{"formula": "Co2RuO4", "sg": "Imma, no. 74", "case": "+1% uniaxial strain along [010]", "xc": "CHGNet 0.3.0 (machine-learned potential)", "atomic volume [Å³ per atom]": 11}
{"formula": "zinc-blende GaAs", "case": "+3% shear strain between [110] and [001]", "xc": "PBE+D3", "frequency of the lowest Γ-point optical mode (negative values denote imaginary frequencies) [1/cm]": 259.0}
{"formula": "Ni3PtSi4", "sg": "Pm, no. 6", "case": "-2.4% uniaxial strain along [001]", "xc": "PET-OMAD-S (machine-learned potential)", "strain energy Es [meV/atom]": 3.167, "uniaxial tensile stress (negative in compression) [GPa]": -3.353}
{"formula": "NaLi3H4", "sg": "Pmmm", "case": "+1.5% biaxial strain in the (100) plane", "xc": "PBEsol", "directionally averaged hole effective mass (harmonic mean) [m₀]": 0.612, "strain energy Es [meV/atom]": 0.602, "mean in-plane normal stress in the tension-positive convention [GPa]": 1.294}
{"formula": "WN", "sg": "P6_3mc, no. 186", "expt.": "WN (P-6m2): volume = 10.23 Å³/atom (diffraction)", "xc": "PET-MAD-S 1.6 (machine-learned potential)", "atomic volume [Å³ per atom]": 12}
{"formula": "WS2", "sg": "P63/mmc", "case": "on the lattice of WSe2", "expt.": "WS2 (P63/mmc): highest zone-centre phonon = 438 cm⁻¹ (at 300 K, by infrared reflectance, on a pressed pellet)", "xc": "r2SCAN+rVV10", "remark": "without LO-TO splitting", "highest-frequency Γ mode without LO–TO splitting [1/cm]": 415}
{"formula": "GeInSbSe4", "sg": "I-4m2, no. 119", "xc": "LDA", "remark": "doubtful: it includes the strain energy of another functional's geometry", "ΔHf [eV atom⁻¹]": -0.2}
{"formula": "TiO2(B)", "sg": "C2/m, no. 12", "case": "+2.4% biaxial strain in the (010) plane", "expt.": "unstrained TiO2 (anatase, I41/amd): hole mass = 0.8 m_e (298 K)", "xc": "GFN1-xTB (tight binding)", "directionally averaged hole effective mass (harmonic mean) [m₀]": 2.733, "strain energy Es [meV/atom]": 8.233, "mean in-plane normal stress in the tension-positive convention [GPa]": 4.896}
{"formula": "In4O4SeS", "sg": "P-6m2, no. 187", "xc": "PBE0", "computed lowest direct bandgap [eV]": 0.732}
{"formula": "In3GaSe2S2", "sg": "P3m1", "case": "+1.5% biaxial strain in the (0001) plane", "xc": "PET-OMat-S+D3(BJ) (machine-learned potential)", "strain energy Es [meV/atom]": 3.099, "mean in-plane normal stress in the tension-positive convention [GPa]": 1.234}
{"formula": "Ga2NP", "sg": "P3m1, no. 156", "xc": "PBE", "frequency of the lowest Γ-point optical mode (negative values denote imaginary frequencies) [1/cm]": 91.28}
{"formula": "WMoO6", "sg": "P2_1/m, no. 11", "case": "-3% uniaxial strain along [001], other dimensions held", "xc": "PBE", "directionally averaged hole effective mass (harmonic mean) [m₀]": 1.730}
{"formula": "VN", "sg": "P-6m2, no. 187", "case": "on the lattice of NbN", "xc": "PBEsol", "mean nearest-neighbour distance [Å]": 2.215, "⟨d⟩ from the V site to its 6 NNs [Å]": 2.215}
{"formula": "Pb2TeS", "sg": "P4/mmm, no. 123", "xc": "MACE-MPA-0 (machine-learned potential)", "atomic volume [Å³ per atom]": 32}
{"formula": "antiperovskite Ca3SnO", "sg": "Pm-3m", "case": "+6.75% shear strain between [001] and [110]", "xc": "PBEsol", "remark": "without LO-TO splitting", "highest-frequency Γ mode without LO–TO splitting [1/cm]": 303}
{"formula": "PbGe2C3", "sg": "P3m1, no. 156", "xc": "PBEsol", "B0 [GPa]": 146}
{"formula": "KNaGa2Te4", "sg": "I422, no. 97", "case": "+2% uniaxial strain along [110]", "xc": "PBEsol", "mean lateral strain ε_lat [%]": -0.363}
{"formula": "SnPtSe4", "case": "sheet, -1.5% biaxial strain in its plane", "xc": "PBEsol", "conduction band minimum below the vacuum level [eV]": 4.7}
{"formula": "CrCo3Si4", "sg": "R3, no. 146", "xc": "PBEsol", "ΔHf [eV atom⁻¹]": -0.6}
{"formula": "Pb3ZnS4", "sg": "R-3m, no. 166", "xc": "PET-MAD-S 1.6 (machine-learned potential)", "remark": "without LO-TO splitting", "highest-frequency Γ mode without LO–TO splitting [1/cm]": 264}
{"formula": "Ba2CuTe3", "sg": "P-6, no. 174", "case": "at 4 GPa", "xc": "PET-OMAD-S (machine-learned potential)", "atomic volume [Å³ per atom]": 41}
{"formula": "CaHfO3", "sg": "Pm-3m, no. 221", "case": "on the lattice of CaTiO3", "xc": "PBE", "electron effective mass [m₀]": 0.46}
{"formula": "Ga2NAs", "sg": "P-4m2, no. 115", "xc": "PBEsol", "atomic volume [Å³ per atom]": 16}
{"formula": "GeSSe", "case": "two-dimensional (2D) nanosheet", "xc": "r2SCAN", "remark": "doubtful", "conduction band minimum below the vacuum level [eV]": 5.6}